First-principles data

Formula & Symmetry & System & Theory & Remark & Result & experiment \\
\hline
RaMgBiH & P3m1 & - & DFT-HSE06 & - & electron effective mass 0.22 m_0 & - \\
1T-palladium disulfide & P$\bar{3}$m1 & on the lattice of PdSe2 & HSE06+D3(BJ) & - & lowest ω$_{opt}$(Γ) (< 0 if imaginary) 263.6 cm⁻¹ & - \\
AuSn$_2$ & Pnnm & +4.5% biaxial strain in the (010) plane, other dimensions held & TPSS & - & N(E) within ~0.2 eV of E$_F$ 0.491 states/eV per atom & - \\
NiAuSn & I4/mmm & +0.75% uniaxial strain along [100] & DFT-HSE06 & - & N(E) within ~0.2 eV of E$_F$ 0.446 states/eV per atom; strain energy E$_s$ 0.185 meV atom⁻¹; axial stress under uniaxial loading (tensile positive) 0.609 GPa & - \\
Cd$_5$ZnTe$_3$SSe$_2$ & Cm & - & DFT-r2SCAN & - & harmonic average of the effective mass of holes over crystal directions 0.283 m_0; excess enthalpy over a mechanical mixture of Cm Cd$_5$ZnS$_4$Se$_2$ and Cm Cd$_5$ZnTe$_4$Se$_2$ 9.583 meV atom⁻¹ & - \\
CaMg2Au3 & P4/mmm & - & DFT-PBEsol & - & N(E) within ~0.2 eV of E$_F$ 0.359 states/eV per atom & - \\
Cd2Mg3S3Se2 & R3m & - & DFT-PBEsol & without LO-TO splitting & maximum zone-center phonon frequency (no LO-TO splitting) 360 cm⁻¹ & - \\
IrPt3 & Cmmm & - & DFT-HSE06 & - & N(E) within ~0.2 eV of E$_F$ 1.020 states/eV per atom; ⟨v$_F$⟩ 4.352 10⁵ m/s & - \\
AuCu & P2$_1$3 & - & DFT-HSE06 & - & N(E) within ~0.2 eV of E$_F$ 0.252 states/eV per atom & - \\
Hf$_2$MnAu & P4/mmm & - & DFT-PBEsol & - & lowest ω$_{opt}$(Γ) (< 0 if imaginary) 79.56 cm⁻¹ & - \\
Pb$_3$SnSTe$_3$ & R3m & -1% uniaxial strain along [0001] & AM05 & - & strain energy E$_s$ 0.422 meV atom⁻¹; axial stress under uniaxial loading (tensile positive) -0.426 GPa & - \\
RuIn$_3$ & P4$_2$/mnm & +2.4% uniaxial strain along [110], other dimensions held & DFT-r2SCAN & without LO-TO splitting & maximum zone-center phonon frequency (no LO-TO splitting) 240 cm⁻¹ & - \\
tetragonal rutile tin dioxide & - & - & DFT-PBEsol & without LO-TO splitting & maximum zone-center phonon frequency (no LO-TO splitting) 733 cm⁻¹ & highest zone-centre phonon 773 cm⁻¹ (rutile (cassiterite), Raman) \\
RbAlC2O6 & R-3 & - & DFT-PBEsol & - & C33 63.93 GPa; C44 18.88 GPa; polycrystalline Poisson's ratio ν (Hill average) 0.270; longitudinal sound velocity v$_l$ (polycrystalline) 5.897 km s⁻¹; transverse acoustic velocity v$_T$ in polycrystalline form 3.313 km s⁻¹; θ$_D$ from elastic constants 477.4 K & - \\
PdSnIn$_2$ & Cmmm & - & r2SCAN+SOC & - & calculated E$_{gap}$ 0.0 eV & - \\
Mg$_2$LuNbO$_6$ & R3 & - & r2SCAN+D3(BJ) & - & average high-frequency dielectric constant 4.095; long-wavelength index of refraction (isotropic average) 2.024; linear birefringence (e-ray index minus o-ray index) -0.037 & - \\
ordered AlP$_{0.4}$As$_{0.6}$ & I$\bar{4}$m2 & - & PET-OMat-S (machine-learned potential) & - & C44 53.73 GPa; polycrystalline Poisson's ratio ν (Hill average) 0.259; Vickers hardness H$_V$ from an empirical formula 6.303 GPa; longitudinal sound velocity v$_l$ (polycrystalline) 6.415 km s⁻¹; transverse acoustic velocity v$_T$ in polycrystalline form 3.657 km s⁻¹; θ$_D$ from elastic constants 429.1 K & - \\
ordered In$_{0.125}$Ga$_{0.875}$Se$_{0.75}$S$_{0.25}$ & P3m1 & -1% uniaxial strain along [11-20] & MACE-MPA-0+D3(BJ) (machine-learned potential) & - & strain energy E$_s$ 0.585 meV atom⁻¹; axial stress under uniaxial loading (tensile positive) -0.773 GPa & - \\
Ag$_4$HfTe$_3$S & Cm & - & SevenNet-0+D3(BJ) (machine-learned potential) & - & cell volume per atom 26 Å^3/atom & - \\
Ga$_2$SeTe$_2$ & Cc & -1% biaxial strain in the (010) plane & DFT-r2SCAN & without LO-TO splitting & maximum zone-center phonon frequency (no LO-TO splitting) 272 cm⁻¹ & - \\
ordered SnS$_{0.2}$Se$_{0.4}$Te$_{0.4}$ & R3m & on the lattice of Pb5SSe2Te2 & PET-OMat-S (machine-learned potential) & - & lowest ω$_{opt}$(Γ) (< 0 if imaginary) 12.92 cm⁻¹ & - \\
Hf$_4$RuAlC$_2$ & P$\bar{6}$m2 & - & DFT (LDA) & - & E$_f$ -0.7 eV per atom & - \\
InTaO4 & F-43m & - & SevenNet-0 (machine-learned potential) & without LO-TO splitting & maximum zone-center phonon frequency (no LO-TO splitting) 1015 cm⁻¹ & InTaO4 (P2/c): highest zone-centre phonon 829 cm⁻¹ (powder, Raman scattering) \\
low quartz (silica) & - & at 12 GPa & DD-RSH-CAM & - & calculated E$_{gap}$ 11.4 eV & SiO2 (quartz, P3121) at ambient pressure: band gap 9.0 eV (approximate) \\
BaSrMn2Sn2Sb2 & Amm2 & - & HISS & - & calculated E$_{gap}$ 0.0 eV & - \\
Cs2Cd2SSe2 & C2/m & +2% biaxial strain in the (100) plane, other dimensions held & TASK & - & calculated E$_{gap}$ 2.9 eV & - \\
CrBiO4 & C2/c & - & PET-OMat-S (machine-learned potential) & - & cell volume per atom 13 Å^3/atom & - \\
BaCa3Te4 & P4/mmm & - & DFT-r2SCAN & - & lattice parameter a 4.675 Å; unit cell dimension c 13.09 Å; density 4.458 g cm⁻³; mean nearest-neighbor separation 3.190 Å & - \\
ordered Zr$_{0.5}$Ti$_{0.5}$F$_2$ & Pm & - & PET-MAD-S 1.6+D3(BJ) (machine-learned potential) & - & cell volume per atom 13 Å^3/atom & - \\
Ti$_2$P & P$\bar{6}$2m & - & DFT-r2SCAN & - & N(E) within ~0.2 eV of E$_F$ 1.010 states/eV per atom & - \\
In2O3 & Pbcn & +1.5% uniaxial strain along [010] & evGW0@PBEsol & - & calculated E$_{gap}$ 1.8 eV & unstrained In2O3 (Ia-3): band gap 2.95 eV (ceramic, diffuse reflectance) \\
ZnPbAsSb & Cc & - & r2SCAN+SOC & - & N(E) within ~0.2 eV of E$_F$ 0.065 states/eV per atom & - \\